Se at the Cu position in T′-La₂CuO₄ (1 in 5) was studied in PBEsol+DMFT, where its largest screened d-shell local moment in the paramagnetic phase equals 0.113 Bohr magnetons and its maximum equal-time d-shell moment equals 0.684 Bohr magnetons.
Pt₄PdZn₅(110) in P4/mmm, no. 123 (6.0 Å film) was studied in DFT (r2SCAN), where its surface energy σ equals 1.7 J/m2.
Within DFT-PBEsol, Ti₃MoGa₂ in P4/mmm, no. 123 (remark: without LO-TO splitting) is found to have a top zone-centre optical mode of 279 cm-1.
The (11-20) surface of ScTe in P63/mmc (10.2 Å film) was studied in DFT (LDA), where its computed E_g equals 0.0 eV.
Hf₂Zr₂TaS₁₀ in P3̄m1, no. 164 was studied in r²SCAN+D3(BJ), where its cell length a equals 3.593 Å and its c-axis length equals 29.31 Å.
Within MS0, Ag₂ZnSiO₄(100) in I4̄, no. 82 (4.9 Å film) (remark: doubtful: it includes the strain energy of another functional's geometry) is found to have a surface energy σ of 0.6 J/m2.
Within mBEEF, the (100) surface of Gd2S3-type Sc2O3 in Pnma (11.2 Å film) is found to have an IP of 7.0 eV.
Within optB86b-vdW, Ir₂In₃(0001) in P3̄m1, no. 164 (22.0 Å film) is found to have a D(E) averaged from about 0.2 eV below to about 0.2 eV above E_F of 0.558 states/eV per atom.
Within DFT-PBEsol, the (10-10) surface of Mn5Co in P-62m (7.4 Å film) (remark: doubtful) is found to have an E_vac − E_F of 3.9 eV.
The (110) surface of RuCo2Al3 in P4/mmm (6.1 Å film) was studied in hybrid DFT (HSE06) (remark: doubtful: it includes the strain energy of another functional's geometry), where its surface energy σ equals 2.5 J/m2.
Within optPBE-vdW, the (100) surface of Ti5AlPb2 in I4/mcm (10.6 Å film) is found to have a computed E_g of 0.0 eV.
Al at the Ni position (14-fold site) in Ni₂Ge in P6₃/mmc, no. 194 (25% Al) was studied in LDA (VWN), where its D(E) averaged from about 0.4 eV below to about 0.4 eV above E_F equals 0.377 states/eV per atom.
ScCoH₃(100) in Cmcm, no. 63 (3.4 Å film) was studied in hybrid DFT (HSE06) (remark: doubtful: it includes the strain energy of another functional's geometry), where its surface energy σ equals 1.1 J/m2.
Cd₂Hg₂SSe₃(112̄0) in P3m1, no. 156 (4.3 Å film) was studied in hybrid DFT (HSE06), where its computed E_g equals 2.6 eV.
Within BEEF-vdW, Ca3MnNiO6 in R-3c (remark: not the ground state) is found to have a largest atomic spin magnetic moment of 2.691 Bohr magnetons. In experiments on it, the ordered moment is 2.2 μB (for Mn, neutron powder diffraction).
PuCl₃(0001) in P6₃/m, no. 176 (4.2 Å film) was studied in MVS, where its magnetic moment per atom equals 1.2 μB/atom.
Au₂In₂SnBi(112̄0) in R3m, no. 160 (6.9 Å film) was studied in PET-OMat-S (machine-learned potential), where its surface energy σ equals 0.4 J/m2.
Within EV93, HfZrRuCo in F4̄3m, no. 216 is found to have a magnetic moment per atom of 0.2 μB/atom.
Within SOGGA, the (11-20) surface of MgSc2Au4In in R-3m (4.7 Å film) (remark: doubtful: it includes the strain energy of another functional's geometry) is found to have a surface energy σ of 1.2 J/m2.
BaPt₂Zn₂(100) in I4/mmm, no. 139 (4.3 Å film) was studied in hybrid DFT (HSE06) (remark: doubtful: it includes the strain energy of another functional's geometry), where its surface energy σ equals 0.9 J/m2.
IrRh₃(100) in I4/mmm, no. 139 (5.7 Å film) was studied in DFT (r2SCAN), where its E_vac − E_F equals 5.1 eV.
The neutral O interstitial in FePt₂Ni₅ in Cmmm, no. 65 (32-atom cell) was studied in hybrid DFT (HSE06), where its largest atomic spin magnetic moment equals 3.563 Bohr magnetons.
C substituting for N in Y2NO in R-3m (1 in 7) was studied in hybrid DFT (HSE06), where its D(E) averaged from about 0.4 eV below to about 0.4 eV above E_F equals 0.212 states/eV per atom.
In2Al5P4Sb3 in Cm was studied in DFT (r2SCAN), where its E_f equals -0.4 eV per atom.
Within M06-SX, Y at the Ba position (8-fold site) in Ba₆Ni₅O₁₅ in R32, no. 155 (1 in 6) is found to have a computed maximum bandgap in the neighbourhood of the Fermi energy of 3.139 eV, a computed energy of the lowest unoccupied state relative to the highest occupied state of 3.139 eV, a M_tot per cell of 5 Bohr magnetons and a largest atomic spin magnetic moment of 1.999 Bohr magnetons.
ZrIn₂ in I4₁/amd, no. 141 was studied in hybrid DFT (HSE06) (remark: doubtful: it includes the strain energy of another functional's geometry), where its E_f equals -0.4 eV per atom. In the lab, ZrIn2 (I41/amd) shows a formation enthalpy of -114.6 kJ/mol, or -0.3959 eV/atom (298 K, drop solution calorimetry in liquid aluminium).
Within r²SCAN+rVV10, a neutral Pt vacancy in BaPtSi₃ in I4mm, no. 107 (25-atom cell) is found to have a D(E) averaged from about 0.4 eV below to about 0.4 eV above E_F of 0.309 states/eV per atom.
Ta₅WRu₆ in Immm, no. 71 was studied in HISS, where its cell volume per atom equals 15 Å³ per atom.
NaAcPb2Se2S2 in Imm2 was studied in TASK, where its electron band mass equals 0.31 m_0.
Pd₃Cu₂In in Cmmm, no. 65 was studied in DFT (r2SCAN), where its cell volume per atom equals 15 Å³ per atom.
Cs₂HgSnTe₄ in I4̄2m, no. 121 was studied in HISS, where its computed E_g equals 1.7 eV.
TaRh₄Al₅(110) in P4/mmm, no. 123 (8.3 Å film) was studied in optB88-vdW, where its D(E) averaged from about 0.2 eV below to about 0.2 eV above E_F equals 0.485 states/eV per atom.